Computed values

Q: What does PBEsol give for Fe₇Pt₈Pd (No. 65)?
A: The magnetization M is 1.4 μB per atom.

Q: What does PBE give for Pb₂FeNbO₆ (No. 123) (+2% uniaxial deformation along [001]) (remark: not the ground state)?
A: The magnetization M is 0.4 μB per atom.

Task: estimate the r2SCAN result for Fe₂ScIn₃S₈ (No. 166).
Answer: magnetization M 0.6 μB per atom

Task: estimate the r2SCAN result for Cu₂FeInF₇ (No. 74).
Answer: magnetization M 0.0 μB per atom

Task: estimate the r2SCAN result for CaMnF₄ (No. 140) ((001) in-plane biaxial strain of +1.2%).
Answer: magnetization M 0.8 μB per atom

Q: What does PBE give for FeNi₅ (No. 164) (+1.2% uniaxial deformation along [0001])?
A: The magnetization M is 0.9 μB per atom.

Q: What does BLYP give for MnZnPI (No. 8)?
A: The magnetization M is 0.0 μB per atom.

Task: estimate the PBEsol result for MnNiP₂ (No. 164).
Answer: magnetization M 0.4 μB per atom

When Co (Fm-3m) is measured, the saturation moment per atom is 1.7 μB (fcc, approximate value).
Task: estimate the r2SCAN result for Co (Fm-3m).
Answer: magnetization M 1.9 μB per atom

Q: What does PBEsol give for MoNiSi (F-43m) (on the lattice of TaNiSi)?
A: The magnetization M is 0.5 μB per atom.

Q: What does PBE give for MnFeSe₂ (No. 164) (-2.4% [0001] uniaxial strain, lateral dimensions fixed)?
A: The magnetization M is 1.2 μB per atom.

Q: What does optB88-vdW give for Cu2NiAl (Fm-3m) (on the lattice of Cu2NiSn)?
A: The magnetization M is 0.0 μB per atom.

Task: estimate the PBEsol result for half-Heusler NiTiSb (at the lattice parameters of NiMnSb).
Answer: magnetization M 0.0 μB per atom

Q: What does HSE06 give for Ge₂VSbTe₅ (No. 156) ((0001) in-plane biaxial strain of -1.5%) (remark: doubtful: the run may have ended in a false, metastable or unconverged electronic or spin state)?
A: The magnetization M is 0.2 μB per atom.

Task: estimate the PBE result for CdMn₃Te₄ (No. 164) (remark: not the ground state).
Answer: magnetization M 1.6 μB per atom

Q: What does PBEsol give for Fe₂Co₄InAl (No. 166)?
A: The magnetization M is 1.3 μB per atom.

Q: What does PBE give for VCo₂Pd (No. 166)?
A: The magnetization M is 0.2 μB per atom.

Experiment gives FeCoPtNi (alloy, Fm-3m) a saturation moment per atom of 1.452 μB (50 K, isothermal magnetization).
Task: estimate the PBEsol result for FeCoPtNi (No. 47).
Answer: magnetization M 1.4 μB per atom

Task: estimate the PBE result for CaNdZnTaO₆ (No. 216) (at the lattice parameters of SrNdZnTaO₆).
Answer: magnetization M 0.3 μB per atom

Q: What does PBEsol give for Fe₂CoPd₂ (No. 107) (at the lattice parameters of Fe₂CoNi₂)?
A: The magnetization M is 1.5 μB per atom.

Task: estimate the SCAN result for MnFe₂Pt₂Ni₇ (No. 47) (at the lattice parameters of MnFe₂Co₂Ni₇).
Answer: magnetization M 1.3 μB per atom

Q: What does r2SCAN give for Rb₂CdFeF₆ (No. 123)?
A: The magnetization M is 0.0 μB per atom.

Task: estimate the r2SCAN result for K₂CoAs₂O₇ (No. 113).
Answer: magnetization M 0.0 μB per atom

In experiments on unstrained FeB (FeB type, Pnma), the saturation moment per atom is 0.56 μB (bulk magnetic measurements).
Q: What does PBEsol give for FeB (Pnma) (-1% biaxial strain in the (001) plane)?
A: The magnetization M is 0.5 μB per atom.

Measurements on MnFeCoSn (F-43m) find a saturation moment per atom of 1.025 μB (5 K, SQUID-VSM magnetometry).
Task: estimate the PBE result for MnFeCoSn (No. 216).
Answer: magnetization M 1.0 μB per atom

Task: estimate the PBEsol result for CoNiCu (No. 44) ((100) in-plane biaxial strain of -1.5%).
Answer: magnetization M 0.7 μB per atom

Task: estimate the LDA result for Fe3Co2Pd2 (R3m) (-1.2% uniaxial strain along [0001]).
Answer: magnetization M 1.6 μB per atom

Q: What does PBE+U give for Ga₂CrO₅ (No. 63)?
A: The magnetization M is 0.2 μB per atom.

Q: What does PBE give for MnRu₃ (No. 123)?
A: The magnetization M is 0.0 μB per atom.

Q: What does r2SCAN give for CsCeO₂ (No. 123) (+2% [001] uniaxial strain, lateral dimensions fixed)?
A: The magnetization M is 0.2 μB per atom.

Q: What does PBE+U give for YCrF₇ (No. 4)?
A: The magnetization M is 0.2 μB per atom.

Task: estimate the PBE result for VRu3B4 (P63/m).
Answer: magnetization M 0.0 μB per atom